| Crystal | Symmetry | Case | Functional | Remark | Result | experiment |
|---|---|---|---|---|---|---|
| GaAlPSb | Pmm2, #25 | - | LDA | - | volume 23.7 Å³ per atom | - |
| Mo2S2SeTe | P3m1, #156 | - | LDA | doubtful: it includes the strain energy of another functional's geometry | formation energy -0.71 eV per atom | - |
| δ-Al3Ni2 | - | - | PBE | - | density of states within about 0.2 eV of the Fermi level 0.269 states/eV per atom | - |
| α-MgCl2 | - | - | MS2 | - | computed smallest direct gap 6.437 eV | band gap 9.2 eV |
| MgY2C2 | P-6m2, #187 | - | PET-OMat-S (machine-learned potential) | without LO-TO splitting | highest zone-center phonon frequency 477 cm⁻¹ | - |
| Al3InN4 | Pm-3m | - | WC | - | volume 9.8 Å³ per atom | - |
| KBSi2O6 | P212121, #19 | ε_[001] = -1.5%, uniaxial | r2SCAN | - | lattice constant a 4.719 Å; lattice constant b 9.985 Å; lattice constant c 10.29 Å; density 2.769 g/cm³; mean distance to the nearest neighbour 1.646 Å; shortest distance from K to its first shell of neighbours 2.666 Å | KBSi2O6 (P212121): a = 4.704, b = 9.963, c = 10.435 Å (diffraction, on the paper's own axes) |
| L10 NiFe | P4/mmm | +1.5% uniaxial strain along [100], other dimensions held | EAM (force field) | - | energy relative to the unstrained cell 3.588 meV/atom; uniaxial stress, positive in tension 7.175 GPa | - |
| LaYAl2O6 | R32 | -0.5% biaxial strain in the (0001) plane | revPBE | - | volume 10.9 Å³ per atom | - |
| Li8ZrO6 | R-3, #148 | - | PBEsol | - | volume 8.8 Å³ per atom | - |
| MoOsHgZn | P4mm | at 8 GPa | MACE-MPA-0 (machine-learned potential) | doubtful: it relaxed to a cell whose proportions differ from the given one's by over 8% | volume 15.6 Å³ per atom | - |
| MgCd4ZnTe6 | Cm, #8 | under biaxial strain of +0.5% in the (001) plane | PET-MAD-S 1.6+D3(BJ) (machine-learned potential) | - | volume 33.2 Å³ per atom | - |
| Hf3N4 | I-43d, #220 | - | PBEsol | - | volume 15.2 Å³ per atom | - |
| rock salt ZrN | - | ε_[110] = -2.4%, uniaxial | r2SCAN | - | lowest optical phonon at the zone centre (negative if imaginary) 479.7 cm⁻¹ | - |
| TaWRe2P4 | Amm2, #38 | - | PBEsol | - | density of states within about 0.2 eV of the Fermi level 0.504 states/eV per atom | - |
| Sb | P4/mmm, #123 | - | CHGNet 0.3.0 (machine-learned potential) | - | volume 30.2 Å³ per atom | Sb (R-3m): volume 30.20 Å³/atom (diffraction) |
| SnSi2C3 | P3m1, #156 | - | rVV10 | - | volume 13.2 Å³ per atom | - |
| theta-Al2O3 | C2/m | +2.4% uniaxial strain along [001] | rigid-ion Morse (force field) | - | volume 8.9 Å³ per atom | unstrained Al2O3 (C2/m): volume 9.37 Å³/atom (diffraction) |
| AgCu2Sn | R-3m, #166 | - | LAK | doubtful: it includes the strain energy of another functional's geometry | formation energy 0.22 eV per atom | - |
| zinc blende BP | F-43m, #216 | under biaxial strain of +3% in the (001) plane | MACE-MPA-0 (machine-learned potential) | - | volume 11.9 Å³ per atom | unstrained BP (F-43m): volume 11.77 Å³/atom (diffraction) |
| ordered W0.5Mo0.5O3 | P21/m, #11 | under biaxial strain of +3% in the (001) plane | PET-MAD-S 1.6 (machine-learned potential) | - | volume 14.6 Å³ per atom | - |
| Rb2PtI6 | Fm-3m | -1.5% biaxial strain in the (001) plane | HSE06 | - | computed smallest direct gap 1.088 eV | unstrained Rb2PtI6 (Fm-3m): optical gap 1.33 eV (powder) |
| defect chalcopyrite ZnGa2Se4 | I-4 | -1% biaxial strain in the (001) plane | r2SCAN | - | volume 23.9 Å³ per atom | - |
| Li3PS2Se2 | Fmm2 | - | PBE | - | formation energy -0.83 eV per atom | - |
| GaSb | - | - | PBE | doubtful | Poisson's ratio (Hill average) 0.240 | Poisson's ratio 0.31 (zincblende) |
| ordered Hf0.5Ti0.5O2 | Cm, #8 | - | PBEsol | - | lattice constant a 12.72 Å; lattice constant b 3.857 Å; lattice constant c 6.725 Å; density 6.116 g/cm³; mean distance to the nearest neighbour 1.905 Å; β of the conventional cell 107.1 ° | Hf0.5Ti0.5O2 (Pbcn): density 7.21 g/cm³ |
| β-NaS | - | under biaxial strain of +1% in the (0001) plane | r2SCAN | - | strain normal to the (0001) plane -0.413 % | - |
| W3MoIr2Cu2 | Pm, #6 | under biaxial strain of -1.5% in the (010) plane | r2SCAN | - | lattice constant a 5.275 Å; lattice constant b 4.494 Å; lattice constant c 5.424 Å; density 17.03 g/cm³; mean distance to the nearest neighbour 2.622 Å; shortest distance from Cu to its first shell of neighbours 2.636 Å | - |
| ferroelectric LiNbO3 | R3c, #161 | - | PBEsol | - | volume 10.5 Å³ per atom | volume 10.62 Å³/atom (300 K, diffraction) |
| CrMnO4 | Cmmm, #65 | ε_[001] = +2.4%, uniaxial | PBE | - | density of states within about 0.2 eV of the Fermi level 0.286 states/eV per atom; spin polarisation near the Fermi level -78.64 %; largest spin moment on one atom 2.517 μB; energy relative to the unstrained cell 5.717 meV/atom; uniaxial stress, positive in tension 8.270 GPa | - |
| InAlAsSb | Pm, #6 | - | B3PW91 | doubtful: the run may have ended in a false, metastable or unconverged electronic or spin state | computed smallest direct gap 0.202 eV | - |
| ordered Sn1.5Ge1.5N4 | P-6, #174 | - | r2SCAN | - | lattice constant a 8.444 Å; lattice constant c 3.250 Å; density 5.677 g/cm³; mean distance to the nearest neighbour 1.896 Å | - |